2H-SiGe by DFT (PBEsol) → shear modulus (Hill average) 51.29 GPa, Young's modulus (Hill average) 126.9 GPa, energy relative to the P3m1 structure 15.92 meV/atom, Poisson's ratio (Hill average) 0.237, Vickers hardness (empirical estimate) 7.745 GPa
TaZrSr2O6 [P4/mmm, No. 123] by DFT (PBEsol) → density of states within about 0.2 eV of the Fermi level 0.173 states/eV per atom
Zn2As2O7 [C2/m], -1.2% biaxial strain in the (010) plane by MACE-MPA-0 (machine-learned potential) → energy relative to the unstrained cell 1.670 meV/atom, mean in-plane stress, positive in tension -1.766 GPa
beta-tin Si [I41/amd, No. 141] by MACE-MPA-0 (machine-learned potential) (remark: without LO-TO splitting) → highest zone-center phonon 256 cm-1 [lab value: Si (diamond cubic, Fd-3m): highest zone-centre phonon 520 cm⁻¹ (single crystal, micro-Raman)]
InGaS2, sheet, +1% uniaxial strain along a shortest lattice vector, other dimensions held by DFT (PBE) → electron effective mass 0.24 m_e
Ag5Zr [F-43m, No. 216] by r2SCAN+rVV10 → density of states within about 0.2 eV of the Fermi level 0.594 states/eV per atom
CaSrO2 [Pnma, No. 62] by r2SCAN+D3(BJ) → calculated band gap 3.72 eV
SnSiO4 [C2, No. 5] by r2SCAN meta-GGA (remark: doubtful: it includes the strain energy of another functional's geometry) → formation energy -2.24 eV/atom
wurtzite GaN, under biaxial strain of +1% in the (0001) plane by PET-MAD-S 1.6 (machine-learned potential) (remark: without LO-TO splitting) → highest zone-center phonon 674 cm-1 [lab value: unstrained GaN (P63mc): highest zone-centre phonon 692 cm⁻¹ (300 K, inelastic x-ray scattering)]
Pt4GeV [P-6m2, No. 187], under biaxial strain of +1.2% in the (0001) plane by AM05 → volume 14.9 Å³/atom
Ge5Si9 [R3m], -1.5% biaxial strain in the (0001) plane by DFT (PBEsol) → lattice constant a 3.837 Å, lattice constant c 67.18 Å, density 3.583 g/cm³, mean distance to the nearest neighbour 2.360 Å, shortest distance from Ge to its first shell of neighbours 2.365 Å, longest distance from Ge to its first shell of neighbours 2.399 Å
SnSi3Ge4 [P3m1, No. 156], under biaxial strain of +2.4% in the (0001) plane by DFT (PBE) → energy relative to the unstrained cell 12.84 meV/atom, mean in-plane stress, positive in tension 3.492 GPa
Nb2S5 [P2/m, No. 10] by DFT-LDA → density of states at the Fermi level 0.732 states/eV per atom
cubic CsPbBr3 [Pm-3m] by DFT (PBE) → hole mass (harmonic mean over directions) 0.179 m_e [lab value: CsPbBr3 (Pnma): hole mass 0.26 m_e (angle-resolved photoelectron spectroscopy)]
WSnO5 [Pm, No. 6], under an applied pressure of 5 GPa by WC → calculated smallest direct gap 0.839 eV
TaZr2C3 [I4/mmm, No. 139] by DFT (PBE) → volume 12.4 Å³/atom
CuO [P42/mmc] by DFT-LDA (remark: without LO-TO splitting) → highest zone-center phonon 564 cm-1 [lab value: CuO (monoclinic (tenorite), C2/c): highest zone-centre phonon 625 cm⁻¹ (powder, 300 K, Raman spectroscopy)]
AlGaN2 [P3m1, No. 156] by DFT (PBEsol) → hole mass (harmonic mean over directions) 0.672 m_e
TlCoCr2 [Fm-3m, No. 225] by DFT (PBE) (remark: doubtful) → density of states within about 0.2 eV of the Fermi level 1.298 states/eV per atom
Fe2AsSb [Amm2, No. 38] by DFT (PBE) → density of states within about 0.4 eV of the Fermi level 0.941 states/eV per atom, spin polarisation near the Fermi level -38.40 %, largest spin moment on one atom 1.217 μB
PdNi2 [P-3m1, No. 164] by SevenNet-l3i5 (machine-learned potential) → elastic constant C44 54.03 GPa, Poisson's ratio (Hill average) 0.336, longitudinal speed of sound in a polycrystal 5.153 km/s, transverse speed of sound in a polycrystal 2.563 km/s, elastic Debye temperature 367.3 K
Al2SeS, isolated sheet, biaxial in-plane strain ε = +1% by r2SCAN meta-GGA → energy relative to the unstrained cell 1.582 meV/atom, mean in-plane stress, positive in tension 1.057 N/m
In2TeSe [Cm, No. 8], under biaxial strain of -1.2% in the (001) plane by PBE+D3(BJ) → energy relative to the unstrained cell 1.963 meV/atom, mean in-plane stress, positive in tension -0.817 GPa
AlB2N3 [P3m1, No. 156], under an applied pressure of 4 GPa by rev-vdW-DF2 → lattice constant a 2.634 Å, lattice constant c 15.81 Å, density 3.168 g/cm³, mean distance to the nearest neighbour 1.615 Å, shortest distance from N to its first shell of neighbours 1.521 Å, longest distance from N to its first shell of neighbours 1.854 Å